* FeCo₄Pd₃ (I4/mmm, no. 139): PBEsol V/N 12.2 Å³/atom
* Hf3N (R-3c): PBEsol V/N 16.9 Å³/atom
* TaNi (Pmma, no. 51): AM05 V/N 13.8 Å³/atom
* ZnSnAsP (I212121), 1 + 1 superlattice: r2SCAN V/N 23.9 Å³/atom
* NaCl-type CdTe: MACE-MPA-0 (machine-learned potential) V/N 29.0 Å³/atom; vs observed: CdTe (F-43m): volume = 34.01 Å³/atom (diffraction)
* CuScS₂ (I4̄2d, no. 122): PBEsol V/N 20.3 Å³/atom; vs observed: CuScS2 (P3m1): volume = 18.40 Å³/atom (diffraction)
* YTi₂Co (P2₁/m, no. 11): PBEsol V/N 17.8 Å³/atom
* NiSiGe (P4/nmm, no. 129), 1 + 1 superlattice: LDA V/N 13.8 Å³/atom
* TaNbFe (Fmmm, no. 69): SevenNet-0 (machine-learned potential) V/N 15.7 Å³/atom
* TiTaCu (P4/nmm, no. 129): SevenNet-l3i5 (machine-learned potential) V/N 15.9 Å³/atom
* cubic BAs (F-43m): PBEsol V/N 13.6 Å³/atom; vs observed: volume = 13.63 Å³/atom (diffraction)
* delafossite AgAlO₂ (R3̄m, no. 166): HSE06 V/N 11.0 Å³/atom; vs observed: AgAlO2 (P63/mmc): volume = 11.09 Å³/atom (diffraction)